First-principles data

| crystal | space group | case | measured | method | remark | result |
|---|---|---|---|---|---|---|
| monoclinic cobalt monogermanide | C2/m | (001) in-plane biaxial strain of +2.4% | - | r²SCAN | - | density of states within about 0.2 eV of the Fermi level 0.527 states/eV per atom |
| hexagonal lithium iodide | - | - | LiI (Fm-3m): volume 27.00 Å³/atom (diffraction) | GGA-PBEsol | - | volume 31.8 Å³ per atom |
| Cu4BN2Cl | P4/mmm | - | - | GGA-PBEsol | - | volume 11.8 Å³ per atom |
| tungsten disulfide | Fd-3m | at the lattice parameters of SnS$_2$ | unstrained WS2 (2H, P63/mmc): band gap 1.3 eV (bulk) | HSE06 | - | calculated band gap 0.00 eV |
| KMnBi intermetallic | P4/nmm | - | - | r2SCAN+rVV10 | - | bulk modulus 26 GPa |
| Ni$_3$Ag$_3$Sn$_2$ intermetallic | R3m | - | - | MACE-MPA-0 (machine-learned potential) | - | elastic constant C11 153.7 GPa; elastic constant C12 97.34 GPa; elastic constant C13 80.22 GPa; elastic constant C33 129.3 GPa; elastic constant C44 -3.82 GPa |
| MnFe$_2$Si (manganese iron silicide) | Fm-3m | - | - | GGA-PBE | - | density of states within about 0.2 eV of the Fermi level 1.018 states/eV per atom; mean Fermi velocity 1.277 10⁵ m/s; spin polarisation near the Fermi level 97.77 %; largest spin moment on one atom 2.441 μB |
| Mn6PtNi5 | P2/m | - | - | GGA-PBEsol | doubtful: it includes the strain energy of another functional's geometry | formation energy -0.10 eV per atom |
| 2H-tungsten diselenide | - | (0001) in-plane biaxial strain of -1% | unstrained WSe2 (P63/mmc): volume 20.15 Å³/atom (diffraction) | GFN1-xTB (tight binding) | - | volume 18.5 Å³ per atom |
| alpha-silicon nitride | P31c | - | optical gap 5.6 eV (powder, diffuse reflectance edge) | RPBE+D3 | - | calculated band gap 4.77 eV |
| Fe$_3$Co$_2$Mn intermetallic | P-3m1 | - | - | PET-OMat-S (machine-learned potential) | - | volume 11.2 Å³ per atom |
| body-centered cubic tantalum | - | - | - | GGA-PBE | - | density of states within about 0.2 eV of the Fermi level 1.331 states/eV per atom; mean Fermi velocity 5.953 10⁵ m/s |
| In$_3$GaN$_3$As | Pm | ε_[100] = -3.6%, uniaxial | - | r2SCAN+D3(BJ) | - | density of states within about 0.2 eV of the Fermi level 0.089 states/eV per atom |
| CdPt$_2$ intermetallic | Fd-3m | - | - | GGA-PBE | without LO-TO splitting | highest zone-center phonon 238 cm⁻¹ |
| WMo7N8 | Cm | at 9 GPa | - | GGA-PBE | - | volume 9.9 Å³ per atom |
| Nb$_4$Se$_3$ (niobium selenide) | R-3m | - | - | GGA-PBE | - | density of states within about 0.2 eV of the Fermi level 0.836 states/eV per atom |